First-principles data

Crystal, Symmetry, Case, Theory, Remark, Result, observed
MoWSe4, C2/m, "sheet, 2 layers", HSE06@PBE, -, calculated minimum vertical band gap 1.828 eV, "bulk MoWSe4 (alloy, P63/mmc): smallest direct gap = 1.56 eV (optical absorption at room temperature)"
Ru2NbTa, P4/mmm, -, r²SCAN, -, E_form -0.33 eV atom⁻¹, -
Cu3TeS3Cl, R3m, "substitutional Se impurity at the Cl site (Se_Cl), 1 in 4", r²SCAN, -, calculated largest gap near EF 0.834 eV; calculated energy of the lowest unoccupied state relative to the highest occupied state 0.000 eV, -
HAlO2, Pa-3, "substitutional P impurity at the O site (P_O), 1 in 16", PBE+D3, -, total spin magnetic moment of the cell 1 Bohr magnetons; largest single-site spin moment (m_max) 0.795 Bohr magnetons, -
Zr3HfC3N, R3m, "substitutional Na impurity at the Hf site (Na_Hf), 1 in 4", r²SCAN, -, DOS near EF (about ±0.4 eV) 0.148 states/eV per atom, -
cubic Rb2TeBr6, -, -, HSE06@PBE, -, calculated Eg 2.69 eV, optical gap = 2.19 eV (optical)
Al4P3As, R3m, "(11-20) surface, 7.8 Å film", HSE06, -, E_vac − E_CBM 4.13 eV, -
AlLiS2, P3m1, "neutral Li interstitial (Li_i), 36-atom cell, from the pure elements", WC, doubtful: it includes the strain energy of another functional's geometry, defect formation enthalpy ΔHf -0.21 eV, -
Zn3Cd3S4Se2, P3m1, -, LDA, -, V/N 22.5 Å3/atom, -
thortveitite-type Cd2As2O7, C2/m, "(110) surface, 16.7 Å film", PBE, -, calculated Eg 1.73 eV, -
ZrHfO4, Pmmn, "(100) slab, 7.1 Å film", HSE06@PBE, -, calculated Eg 5.42 eV, -
BiZnCaF, P4/nmm, "(100) slab, 4.2 Å film", LDA, doubtful: the gap is so narrow that the bands may be crossed or inverted, calculated Eg 0.13 eV, -
Ge2Si3, C2/m, "(001) slab, 10.6 Å film, hydrogen-capped", HSE06, -, E_vac − E_CBM 3.36 eV, -
LiOH, P4/nmm, -, HSE06+D3(BJ)-ATM, -, calculated largest gap near EF 6.216 eV; calculated energy of the lowest unoccupied state relative to the highest occupied state 6.216 eV, -
BiCuAu, P4/nmm, "(100) slab, 4.2 Å film", PBEsol, -, surface energy per unit area 0.81 J/m², -
ScNi2, Fd-3m, "Fe substituting for Ni, 1 in 16", PET-OMat-S (machine-learned potential), -, substitutional energy 0.50 eV, -